First-principles data

r2SCAN, of the electrons alone, at long wavelengths gives RaSbO3 (space group Fm-3m) a linear birefringence of 0.000 and a refractive index (RI) of 2.466. r2SCAN, of the electrons alone gives CsBaI3 (space group No. 129) a linear birefringence of 0.003 and a refractive index (RI) of 1.867. r2SCAN, of the electrons alone, at long wavelengths gives Tl2PbMo2O8 (space group No. 166) a linear birefringence of 0.060 and a refractive index (RI) of 2.110. r2SCAN, of the electrons alone predicts that LuAgS2 (space group No. 109) has a linear birefringence of 0.134 and a refractive index (RI) of 2.660. r2SCAN, of the electrons alone, at long wavelengths gives RaHfSeS2 (space group No. 140) a linear birefringence of 0.062 and a refractive index (RI) of 2.863. r2SCAN, of the electrons alone, at long wavelengths predicts that Hf3Cl10 (space group No. 2) has a linear birefringence of 0.874 and a refractive index (RI) of 2.017. r2SCAN, of the electrons alone, at long wavelengths predicts that γ-In2S3 has a linear birefringence of 0.354 and a refractive index (RI) of 2.615. In the lab, In2S3 (γ, P-3m1) shows a refractive index of 3.06 (300 K, As-doped). r2SCAN, of the electrons alone predicts that InBr (space group No. 63) has a linear birefringence of 0.365 and a refractive index (RI) of 2.731. r2SCAN, of the electrons alone, at long wavelengths gives K2Ga3Se4 (space group No. 187) a linear birefringence of 0.289 and a refractive index (RI) of 2.335. r2SCAN, of the electrons alone, at long wavelengths gives ScMoO4 (space group No. 2) a linear birefringence of 0.494 and a refractive index (RI) of 2.608. r2SCAN, of the electrons alone, at long wavelengths predicts that Ge2TeI2 (space group No. 166) has a linear birefringence of 1.277 and a refractive index (RI) of 3.748. HSE06, of the electrons alone, at long wavelengths gives K2Pd(CN)4 (space group No. 141) a linear birefringence of 0.213 and a refractive index (RI) of 1.543. r2SCAN, of the electrons alone, at long wavelengths predicts that KSnAs (space group No. 186) has a linear birefringence of 0.673 and a refractive index (RI) of 2.960. r2SCAN, of the electrons alone, at long wavelengths gives defect chalcopyrite CdGa2Te4 (space group No. 82) a linear birefringence of 0.028 and a refractive index (RI) of 2.950. In the lab, it shows a refractive index of 3 (spectroscopic ellipsometry). r2SCAN, of the electrons alone gives GaTeCl (space group No. 58) a linear birefringence of 0.517 and a refractive index (RI) of 2.364. r2SCAN, of the electrons alone, at long wavelengths gives HfSiO4 (space group No. 141) a linear birefringence of 0.051 and a refractive index (RI) of 1.925.